First-principles data

ErAgTe2 (P-42_1m)
functional: DFT-PBEsol
calculated density: 7.787 g/cm3
avg. NN distance rNN: 2.872 Å
minimum first-shell distance around Ag: 2.839 Å
distance from silver to the furthest atom in its first coordination sphere: 2.839 Å
experiment: density = 7.6 g/cm³ (tetragonal, AgGdTe2 type, single crystal, X-ray)

Lu2S3 (R-3m)
functional: rev-vdW-DF2
direction-averaged hole mass mh (harmonic mean): 0.734 mₑ
50th-percentile optical transition energy: 5.363 eV

CdZnTiSe4 (I-4)
functional: hybrid DFT (HSE06)
volume per atom: 27 A^3/atom

Sr2ZrTaO6 (Fm-3m), -1% uniaxial deformation along [110]
functional: OFR2
calculated band gap: 0.0 eV

Ag6AsPS8 (Pm)
functional: evGW@r2SCAN
calculated Eg (direct): 2.077 eV

CuTa2O6 (P-42_1m)
functional: DFT (r2SCAN)
magnetic moment: 0.1 μB/atom

CsKNaYCl6 (F-43m)
functional: PET-OMAD-S (machine-learned potential)
remark: without LO-TO splitting
maximum zone-center phonon frequency (no LO-TO splitting): 288 cm^-1

FeCo2S4 (C2/m)
functional: hybrid DFT (HSE06)
remark: doubtful: the cell isn't fully relaxed
volume per atom: 16 A^3/atom

MgLa2 (I4/mmm), at p = 1.5 GPa
functional: DFT (r2SCAN)
volume per atom: 32 A^3/atom

Rh4Co5 (I4/mmm)
functional: DFT (r2SCAN)
density of states within about 0.2 eV of the Fermi energy: 0.924 states/eV per atom
spin polarisation near the Fermi level: -38.59 %
maximum local spin moment: 2.063 μ_B

InGaSTe (Ima2), at p = 1.5 GPa
functional: DFT (r2SCAN)
volume per atom: 26 A^3/atom

ZrTaNbReS8 (Cm)
functional: r2SCAN+D3(BJ)
calculated density: 5.734 g/cm3
avg. NN distance rNN: 2.447 Å
unit cell dimension a: 25.19 Å
unit-cell parameter b: 3.314 Å
c-axis lattice parameter: 5.750 Å
lattice angle β of the conventional cell: 102.9 degrees

Ag2S (Cmcm)
functional: B1WC
volume per atom: 20 A^3/atom
experiment: Ag2S (P21/c): volume = 17.97 Å³/atom (diffraction)

MgHg4Zn2Te7 (Imm2)
functional: hybrid DFT (HSE06)
calculated Eg (direct): 0.792 eV

IrCo3Ni2 (Amm2)
functional: DFT-PBEsol
volume per atom: 11 A^3/atom

Hf3Ga5 (Pmmm)
functional: hybrid DFT (HSE06)
remark: doubtful: it includes the strain energy of another functional's geometry
E_f: -0.5 eV/atom

ZrPdSi (Pnma)
functional: PBEsol+DMFT
largest local d moment surviving at long times in the paramagnet: 0.000 μ_B
max. instantaneous d moment: 0.795 μ_B
quasiparticle mass renormalization: 1.008

FePd2Se2 (Ibam), -1.6% uniaxial deformation along [010]
functional: DFT (r2SCAN)
magnetic moment: 0.5 μB/atom

Rb2CsRhF6 (Fm-3m)
functional: DFT (r2SCAN)
volume per atom: 21 A^3/atom

BiF3 (P6_3/mmc)
functional: DFT (r2SCAN)
E_onset (α = 10 μm⁻¹): 5.887 eV
power reflection coefficient at 589 nm: 10.19 %
refractive index at 589 nm: 1.938
optical constant k at λ = 589 nm: 0.000
refractive index at 193 nm: 2.812
optical constant k at λ = 193 nm: 0.985
experiment: BiF3 (phase not stated): refractive index = 1.64 (at 10000 nm)

CuGePS (R3m)
functional: DFT-PBEsol
E_f: -0.3 eV/atom

Pd7Cu (I4/mmm), on the lattice of Ag7Cu
functional: DFT-PBEsol
density of states within about 0.2 eV of the Fermi energy: 1.820 states/eV per atom
Hill-averaged shear modulus GH: 32.93 GPa
aggregate Young's modulus Y (VRH): 88.58 GPa
C11: 123.7 GPa
C12: 76.20 GPa
C13: 83.43 GPa

cubic perovskite CsMnCl3
functional: PBEsol+U
magnetic moment: 0.0 μB/atom

NiPtO3 (R-3)
functional: MS-PBEl
magnetic moment: 0.0 μB/atom

B3 MgSe, (001) plane strained biaxially by +3%
functional: DFT (r2SCAN)
50th-percentile optical transition energy: 6.775 eV
ΔE vs. the undeformed cell: 6.335 meV per atom
⟨σ∥⟩ (tension positive): 1.250 GPa

AlSbSe (P2_1/m)
functional: rev-vdW-DF2
E_f: -0.5 eV/atom

chalcopyrite CuAlS2, sheared by +4.5% between the [100] and [001] axes
functional: sX-LDA
calculated band gap: 3.2 eV
experiment: unstrained CuAlS2 (I-42d): band gap = 3.5 eV (optical absorption and thermoreflectance)

TiNi2Al5 (P2/m)
functional: hybrid DFT (HSE06)
remark: without LO-TO splitting
maximum zone-center phonon frequency (no LO-TO splitting): 439 cm^-1

β-CeZnPO, (10-10) plane strained biaxially by +0.75%
functional: DFT-PBEsol
perpendicular strain ε⊥ along the (10-10) normal: -0.502 %

CoNi12Ag3 (P4/mmm)
functional: PET-OMat-S (machine-learned potential)
wavenumber of the lowest-lying optical phonon at the Brillouin zone centre (negative if imaginary): 69.59 cm^-1

Ru7Al (I4/mmm)
functional: DFT (LDA)
density of states within about 0.2 eV of the Fermi energy: 1.117 states/eV per atom

CrTiF5 (Immm)
functional: DFT-PBEsol
remark: without LO-TO splitting
maximum zone-center phonon frequency (no LO-TO splitting): 595 cm^-1